Simulation summary

1. Cs2ScAlTe4 in C2, monoclinic, (001) in-plane biaxial strain of +3%, no out-of-plane cell relaxation: r²SCAN energy relative to the unstrained cell 5.292 meV/atom, mean in-plane stress, positive in tension 0.580 GPa
2. ZnAl2Se4 in I-42m, tetragonal: GW (G₀W₀@PBEsol) calculated band gap 3.3 eV; vs measured: ZnAl2Se4 (I-4): band gap = 3.52 eV (13 K, optical energy gap)
3. CoNiVSi3 in I212121: PET-OMat-S (machine-learned potential) volume 13 Å³ per atom
4. ordered WSi0.5Ge0.5 in Pmmm, orthorhombic: GGA-PBEsol (remark: without LO-TO splitting) highest zone-center phonon 335 cm⁻¹
5. VSeBr in P21/m, monoclinic, at a pressure of 6 GPa: rVV10 (remark: doubtful: it relaxed to a cell whose proportions differ from the given one's by over 8%; without LO-TO splitting) highest zone-center phonon 373 cm⁻¹
6. ordered Ga0.5Al0.5As0.5Sb0.5 in P3m1, trigonal, at a pressure of 4 GPa: r²SCAN change in volume -5.424 %
7. Ba2PdCu in R3m, rhombohedral: optPBE-vdW (remark: without LO-TO splitting) highest zone-center phonon 152 cm⁻¹
8. ThSi2-type YSi2 in I41/amd, +1.5% biaxial strain in the (001) plane, other dimensions held: GGA-PBEsol (remark: without LO-TO splitting) highest zone-center phonon 418 cm⁻¹
9. ZrSeHI in Cm: DD-RSH-CAM calculated band gap 2.5 eV
10. HfTiCSb in P-6m2: r2SCAN-L volume 16 Å³ per atom
11. V2Ru5Ir in Amm2, orthorhombic: optB86b-vdW calculated band gap 0.0 eV
12. ordered LaAlTe0.5Se1.5 in Pm, monoclinic: HSE06 formation energy -1.5 eV per atom
13. La4N3 in Pm-3m: GGA-PBEsol Poisson's ratio (Hill average) 0.265, longitudinal speed of sound in a polycrystal 5.186 km/s, transverse speed of sound in a polycrystal 2.931 km/s, elastic Debye temperature 356.1 K
14. ordered ZnSe0.75Te0.25 in P3m1, trigonal: PET-MAD-S 1.6 (machine-learned potential) (remark: without LO-TO splitting) highest zone-center phonon 235 cm⁻¹
15. Ni2Si3 in P63/mmc: GGA-PBEsol density of states within about 0.2 eV of the Fermi level 0.276 states/eV per atom
16. Na2Cs in P63/mmc, hexagonal: PET-OMAD-S (machine-learned potential) volume 54 Å³ per atom
17. SrZn2 in Cmmm: r²SCAN (remark: doubtful: the cell's symmetry or starting geometry may have kept it from a lower structure) volume 25 Å³ per atom; vs measured: SrZn2 (Imma): volume = 24.28 Å³/atom (diffraction)
18. Ca2CuO3 in Immm, orthorhombic: GGA-PBEsol (remark: without LO-TO splitting) highest zone-center phonon 655 cm⁻¹; vs measured: highest zone-centre phonon = 670 cm⁻¹ (powder, FTIR transmission)
19. Ca2CdTeO6 in R3, rhombohedral: GGA-PBEsol lowest optical phonon at the zone centre (negative if imaginary) 120.4 cm⁻¹, mean electronic relative permittivity 4.230, long-wavelength refractive index (mean over directions) 2.057, birefringence (extraordinary less ordinary index) -0.019
20. ordered CuAlS0.5Se1.5 in C2, monoclinic: HSE06 (remark: without LO-TO splitting) highest zone-center phonon 414 cm⁻¹
21. AgAl3 in P21/m, monoclinic: r²SCAN density of states within about 0.2 eV of the Fermi level 0.331 states/eV per atom
22. Li2InAsS4 in I-42m, tetragonal: r²SCAN hole mass (harmonic mean over directions) 0.622 m_e
23. Ga4NAs3 in Pmm2, orthorhombic: GGA-PBEsol lowest optical phonon at the zone centre (negative if imaginary) 65.72 cm⁻¹
24. C2Si3 in C2/m: GGA-PBEsol volume 12 Å³ per atom